| formula | symmetry | method | remark | volume per atom [Å3/atom] | measured |
|---|---|---|---|---|---|
| HfZrTi6Ge4 | Amm2 | PET-OMAD-S (machine-learned potential) | - | 16.7 | - |
| LaY5C3Se3 | Cm | DFT-HSE06 | - | 20.8 | - |
| Ti4Zn2AlGa5 | #8 | DFT-PBEsol | - | 15.0 | - |
| Hf4Ta4Mn3Ru5 | #215 | DFT-PBEsol | - | 15.4 | - |
| Y3NiTe | #11 | DFT-HSE06 | - | 26.2 | - |
| ScZrSnC | P63mc | PET-OMAD-S (machine-learned potential) | - | 17.7 | - |
| HfPtS3Se | #6 | rVV10 | - | 21.9 | - |
| Si5C3 | #121 | DFT-PBEsol | - | 12.4 | - |
| Mn2FePtNi2 | #99 | PET-OMat-S (machine-learned potential) | - | 12.9 | - |
| Hf4GaSi | #97 | DFT-HSE06 | - | 19.3 | - |
| Ga2SiGeO6 | #157 | DFT-HSE06 | - | 12.0 | - |
| Co2NiPd | #25 | PET-OMat-S (machine-learned potential) | - | 12.1 | - |
| L12-ordered Fe3Pd | - | DFT-r2SCAN | - | 13.0 | volume = 13.91 Å³/atom (diffraction) |
| K2PbSnGeSe4 | Cm | DFT-HSE06 | - | 30.1 | - |
| ZrSe2I2 | #2 | PET-OMat-S+D3(BJ) (machine-learned potential) | - | 30.8 | - |
| Co3Ge2 | #166 | MACE-MPA-0 (machine-learned potential) | - | 13.0 | - |
| Pb2Ge5Se5Te2 | Imm2 | DFT-r2SCAN | - | 26.9 | - |
| SrMg5P4 | #164 | DFT-r2SCAN | - | 21.3 | - |
| YCuSe2 | #156 | DFT-HSE06 | - | 23.4 | - |
| La4Y4Sn3GeO2 | Amm2 | DFT-PBEsol | - | 25.4 | - |
| CsRbIn2O2 | #8 | DFT-HSE06 | - | 27.0 | - |
| CoNiPtCu4 | C2/c | EAM (force field) | - | 11.5 | - |
| MnPd4Pt | #12 | DFT-PBEsol | not the ground state | 14.5 | - |
| Zr2Pt2Ga | #15 | DFT-r2SCAN | - | 18.0 | - |
| Pt2AuZn6 | #12 | DFT-PBEsol | - | 14.2 | - |
| Ga4BAs3Sb2 | #160 | MACE-MPA-0 (machine-learned potential) | - | 23.7 | - |
| TiV5S6 | P-31m | DFT-PBEsol | - | 13.1 | - |
| Yb2AgAuIn4 | #38 | rMS-RPBEl | - | 23.5 | - |
| HfZrCN | #119 | PET-OMat-S (machine-learned potential) | - | 12.3 | - |
| BaCu2Al | #166 | PET-OMAD-S (machine-learned potential) | - | 22.4 | - |
| NaAgGa2Te4 | I-4 | DFT-r2SCAN | - | 32.3 | - |
| CaCu4As2 | #136 | DFT-PBEsol | - | 15.2 | - |